Simulation summary

Y<sub>2</sub>CI (space group #194) | r2SCAN | bulk modulus B<sub>0</sub> 72 GPa
Zr<sub>2</sub>CuZn (space group #225) | r2SCAN | E<sub>form</sub> -0.18 eV per atom
LiMnB4 (space group Immm) | r2SCAN | cell volume per atom 7.9 Å³/atom
SrCaGaSbO<sub>6</sub> (space group #146) | HSE06 | calculated band-gap energy 3.71 eV
LiPtGa2 (space group Fm-3m), compare: mixture | LDA | volume in the local-density approximation 13.67 Å³/atom | LDA-calculated formation enthalpy ΔH<sub>f</sub> at 0 K -0.664 eV per atom [measured: volume = 13.87 Å³/atom (diffraction)]
TaPt<sub>2</sub> (space group #71) | r²SCAN+rVV10 | cell volume per atom 15.6 Å³/atom [measured: TaPt2 (Cmcm): volume = 15.90 Å³/atom (diffraction)]
PtTe (space group R-3m) | r²SCAN+rVV10 | D<sub>calc</sub> 11.62 g/cm3 | decomposition energy (negative if stable) -6 meV atom⁻¹ | atomisation energy per atom 4.64 eV per atom | N(E<sub>F</sub>) 0.46 per eV per atom
C15 LuRh<sub>2</sub> (space group #227) | r2SCAN | total solar absorptance of a smooth, flat surface 33 % | plasmonic FOM (−Re ε/Im ε) at 633 nm 0.52 | optical reflectance for 633 nm light 68 % | light transmittance τ<sub>v</sub> of a layer of thickness 10 nm under daylight illumination 19 %
LiSbO3 (space group R3c) | HSE06 | E<sub>form</sub> -1.68 eV per atom
Nd<sub>2</sub>Ti<sub>3</sub>O<sub>9</sub> (space group #12) | r2SCAN | electronic contribution to the dielectric constant 5.66 | frequency of the lowest-lying optic mode at the zone centre 57 cm^-1 | frequency of the highest optical mode at the Γ point (LO–TO splitting included) 946 cm^-1 | average frequency of the IR-active modes 115 cm^-1
BaHfSeS<sub>2</sub> (space group #62) | r²SCAN, averaged at 300 K | average hole effective mass 1.14 m_e
g-C3N4 (space group P-6m2) | an independent-particle absorption spectrum (r²SCAN+rVV10, shifted to HSE06's gap) | birefringence (λ = 589 nm) 0.769 | real part of the complex refractive index at 589 nm 2.19 | calculated blueshift of the optical absorption onset from the electronic band gap 0.27 eV
Na<sub>2</sub>S (space group #160) | r²SCAN+rVV10 | cell volume per atom 22.1 Å³/atom [measured: Na2S (Fm-3m): volume = 23.39 Å³/atom (diffraction)]
BaIn<sub>2</sub>Se<sub>4</sub> (space group #62) | r²SCAN+rVV10 | net magnetization 0.00 Bohr magnetons per atom
Na<sub>2</sub>Li<sub>4</sub>Br<sub>3</sub>Cl<sub>3</sub> (space group #1) | r2SCAN | max. k_t² 22.8 % | piezoelectric charge coefficient d<sub>33</sub> along the direction of its maximum 61.9 pC/N | maximum longitudinal piezoelectric constant e<sub>33</sub> 0.61 C/m² | largest transverse piezoelectric stress coefficient e<sub>31</sub>,f of a film clamped in plane 0.67 C/m² | piezoelectric voltage coefficient g<sub>33</sub> along the direction of its maximum 598.7 mV m/N | maximum energy harvesting figure of merit e<sub>31</sub>,f²/ε 6.2 GPa
NaTiO(PO4) (space group Cc) | PBE0 | E<sub>form</sub> -2.71 eV per atom